Formula  Space group  Case  expt.  Method  Remark  Calculated band gap [eV]
lanthanum lutetium oxide  P3m1, no. 156  P = 8 GPa  LaLuO3 (perovskite, Pnma) at ambient pressure: optical gap = 5.6 eV  GW (G0W0 from PBE)  doubtful: the result may have an error that comes from the set-up or the analysis  4.48
Mn3Co3AsP2  P-62m, no. 189  +4.5% shear, axes [1-100] and [11-20]  -  r²SCAN  -  0.00
In2Ga2P3As  R3m  -  -  GW (G0W0 from PBE)  -  0.86
tetragonal PbTiO3  P4mm  -  -  GW (G0W0 from PBE)  -  3.24
TiNbN2  I41/amd, no. 141  -  -  r²SCAN  -  0.00
CsHgSe  Cmcm  -  -  GGA-PBEsol  -  0.00
Li2GaAlO4  P2/m, no. 10  P = 7.5 GPa  -  GGA-PBE  -  4.99
T′-La2PdO4  I4/mmm  at 4 GPa  -  GGA-PBE  -  0.00
InGa3Te4  P3m1, no. 156  uniaxial [1-100] strain of -2%  -  HSE06@PBE  -  0.55
Cd4SSe2Te  Pmm2, no. 25  uniaxial [010] strain of +2%  -  optB88-vdW  -  0.37
Ni2CuSn  F-43m, no. 216  P = 3 GPa  -  LDA  -  0.00
B2 MgAu  -  P = 10 GPa  -  PW91  -  0.00
Al5As4Sb  I-4m2, no. 119  (001) biaxial strain, ε_∥ = +1%, ε_⊥ = 0  -  HSEsol  -  1.79
vanadyl trifluoride  P21/c, no. 14  -  -  PBE+D3(BJ)  -  3.28
wurtzite aluminum nitride  -  -  band gap = 6.02 eV (298 K, direct)  AM05  -  4.04
zinc-blende ZnTe  -  (001) biaxial strain, ε_∥ = +2.4%, ε_⊥ = 0  unstrained ZnTe (F-43m): band gap = 2.26 eV (bulk)  GW (G0W0 from PBEsol)  -  1.58
KBiNb2O6  Pmm2, no. 25  -  -  GGA-PBE  -  0.00
PbSn3O4  Cm, no. 8  P = 1 GPa  -  GLLB-SC  -  2.42
In2GaAlO6  P-6m2, no. 187  +1% isotropic strain within the (0001) plane  -  PBE0@PBE  -  3.79
ScIn3N4  Cm, no. 8  +1.6% isotropic strain within the (001) plane  -  GGA-PBE  -  0.73
Mg2TiB6  Cmmm, no. 65  -  -  GGA-PBE  -  0.00
Hf3ZrSe8  C2/m, no. 12  -  -  GGA-PBE  -  0.00
Na2H4NiSe2O10  P-1, no. 2  -1% isotropic strain within the (100) plane  -  r2SCAN0  -  6.08
Nb2CrSe4  C2/m, no. 12  uniaxial [100] strain of -1%  -  r²SCAN  doubtful  0.00
GaAl2N3  P-3m1  -1.2% biaxial strain in the (0001) plane  GaAl2N3 (alloy, P63mc): band gap = 4.87 eV (film, optical transmittance and reflectance)  HSE06@PBE  -  3.37
HfMoS4  -  sheet  -  HSE  -  0.00
SnGeBi4Te8  -  free-standing 2D crystal  -  HSEsol  doubtful: the k-points may have missed a band edge, or a crossing of bands  0.43
PbZnSe2  P-6m2, no. 187  -  -  rev-vdW-DF2  -  0.15
SnGeSi2O8  Imm2, no. 44  +2% isotropic strain within the (010) plane  -  LDA  -  2.03
GeSb2S2Te2  R3m, no. 160  -  -  HSE03  doubtful: the step to a band edge, which was taken from another method's bands, may not hold here  0.37
AgSb2AlTe5  P3m1, no. 156  -  -  r2SCAN+rVV10  -  0.00
GaCoO3  Pm-3m, no. 221  -  -  GGA-PBEsol  -  0.00